Calculated properties

[HSE06 hybrid DFT] Ge1 Sb2 Te4, ultrathin sheet (remark: doubtful): IP = 4.83 eV
[SevenNet-0 (machine-learned potential)] F6 K1 Na2 V1 [#225] (remark: without LO-TO splitting): ω_max(Γ) = 535 cm^-1
[DFT (PBEsol)] antiperovskite Sc3AlC [Pm-3m]: ΔE_f = -0.62 eV atom⁻¹
[optB86b-vdW] rock-salt YN [Fm-3m] (remark: doubtful: it includes the strain energy of another functional's geometry): ΔE_f = -1.97 eV atom⁻¹; vs experimental value: formation enthalpy = -71.5 kcal/mol (fcc, 298 K)
[HSE06@PBE] Nb1 Re1 S6 W1, ultrathin sheet, in-plane uniaxial ε = +1%, ⊥ shortest lattice translation, other dimensions kept constant: calculated direct gap E_g,dir = 1.857 eV
[r2SCAN meta-GGA] CrVO4-type PVO4 [Cmcm], spins alternating (001) planes: V/N = 10.7 A^3/atom; vs experimental value: PVO4 (Cmcm): volume = 10.65 Å³/atom (diffraction)
[r2SCAN meta-GGA] cubic Laves phase LuAl2 [#227]: V/N = 19.0 A^3/atom
[MACE-MPA-0 (machine-learned potential)] Ge1 Hg1 Sb2 [#160], +1.6% uniaxial strain parallel to [0001]: V/N = 33.6 A^3/atom
[MACE-MPA-0+D3(BJ) (machine-learned potential)] I3 Pb1 Tl1 [#221]: G_VRH = 5.77 GPa, Young's modulus E in the Hill approximation = 15.88 GPa, C11 = 48.74 GPa, C12 = 7.43 GPa, C44 = 1.50 GPa, VRH Poisson's ratio = 0.375
[DFT-LDA] Nb2CSn MAX phase: density of states N(E) averaged over approximately E_F ± 0.2 eV = 0.440 states/eV per atom
[DFT (PBE)] Fe1 Pt1 [#166]: ΔE_f = -0.11 eV atom⁻¹; vs experimental value: Fe1 Pt1 (P4/mmm): formation enthalpy = -46 kJ/mol (high-temperature direct synthesis calorimetry)
[PBE+U] Cs1 Cu1 O4 V1 [#159]: V/N = 19.3 A^3/atom
[r2SCAN+rVV10] Co1 Pd3 Si8 [#47] (remark: doubtful: it includes the strain energy of another functional's geometry): ΔE_f = -0.24 eV atom⁻¹
[DFT (PBEsol)] Al1 B1 N1 P1 [#160]: V/N = 11.4 A^3/atom
[B3LYP] N2 Pb1 Ti1 [#129], (100) in-plane biaxial strain of -3.6%: calculated bandgap energy = 1.23 eV
[DFT (PBE)] MgZnO2 [F-43m]: V/N = 12.4 A^3/atom
[DFT (PBE)] Ta2VC3 [C2/c], +3.38% shear strain between [100] and [010]: density of states N(E) averaged over approximately E_F ± 0.4 eV = 0.434 states/eV per atom
[vdW-DF-cx] Al1 Bi2 Fe1 O6 [#146], (0001) in-plane biaxial strain of +1% (remark: not the ground state): calculated bandgap energy = 0.77 eV
[r2SCAN+D3(BJ)] I2 Te1 [#136]: reciprocal of the direction-averaged inverse hole effective mass = 0.851 m₀
[r2SCAN+D4] wurtzite BP [P63mc]: V/N = 11.6 A^3/atom; vs experimental value: BP (F-43m): volume = 11.68 Å³/atom (diffraction)
[DFT (PBE)] AlWMo [Imm2], at 4 GPa: longest Mo bond length in the first coordination shell = 2.881 Å, volume change = -1.778 %
[DFT (PBE)] Nb2MnCoSb2 [R3m], -1.5% uniaxial strain along [11-20]: average transverse strain = 0.476 %
[DFT (PBE)] Ni2GeSi [Pmn21], -1.2% uniaxial strain along [001]: cell parameter a = 3.411 Å, lattice parameter b = 5.338 Å, cell parameter along the c axis = 5.672 Å, density = 7.013 g/cm3, ⟨d_NN⟩ = 2.321 Å, shortest center-to-vertex distance in the Ge coordination polyhedron = 2.366 Å
[DFT (PBEsol)] ordered Hf0.75Zr0.25O2 [#38], +3% uniaxial strain parallel to [001]: minimum optical phonon frequency ω_min at the Γ point (imaginary modes negative) = 64.68 cm^-1, one-third of the trace of the high-frequency dielectric tensor = 5.186, directionally averaged long-wavelength refractive index = 2.277
[SevenNet-0 (machine-learned potential)] Fe5CoPtMn [P4/mmm]: V/N = 12.3 A^3/atom
[MACE-MPA-0 (machine-learned potential)] Ni3Fe [R-3m]: V/N = 11.2 A^3/atom; vs experimental value: Ni3Fe (Pm-3m): volume = 11.14 Å³/atom (diffraction)
[r2SCAN+D3(BJ)] Hf1 Pt1 S4 [#156], constrained to the HfSnS4 lattice: electron effective mass = 0.67 m₀
[DFT (PBEsol)] TiTaAl4 [Imma], +0.8% biaxial strain in the (100) plane: longest Ta bond length in the first coordination shell = 3.096 Å, perpendicular strain ε_⊥ along the (100) normal = -0.604 %
[DFT (PBEsol)] Bi2 Ge1 Te4, ultrathin sheet, +0.5% in-plane biaxial strain: minimum optical phonon frequency ω_min at the Γ point (imaginary modes negative) = 31.55 cm^-1
[DFT (PBEsol)] ordered Ni3Ga0.5Al0.5 [#123], (001) plane strained biaxially by +2%, remaining dimensions unchanged (remark: doubtful): E(ε) − E(0) = 10.73 meV/atom
[DFT (PBE)] NaCl-type SnSe: polycrystalline P-wave velocity = 3.870 km/s, transverse elastic wave velocity in the polycrystal = 2.240 km/s, Debye temperature (elastic) = 244.7 K; vs experimental value: SnSe (Pnma): transverse speed of sound = 1250 m/s (ultrasonic pulse echo); SnSe (orthorhombic Pnma): Debye temperature = 206 K (single crystal, calorimetric, heat capacity); SnSe (α, Pnma): longitudinal speed of sound = 2717 m/s
[DFT (PBEsol)] Cd2SSe [R3m]: cell parameter a = 4.213 Å, cell parameter along the c axis = 20.67 Å, density = 5.266 g/cm3, ⟨d_NN⟩ = 2.553 Å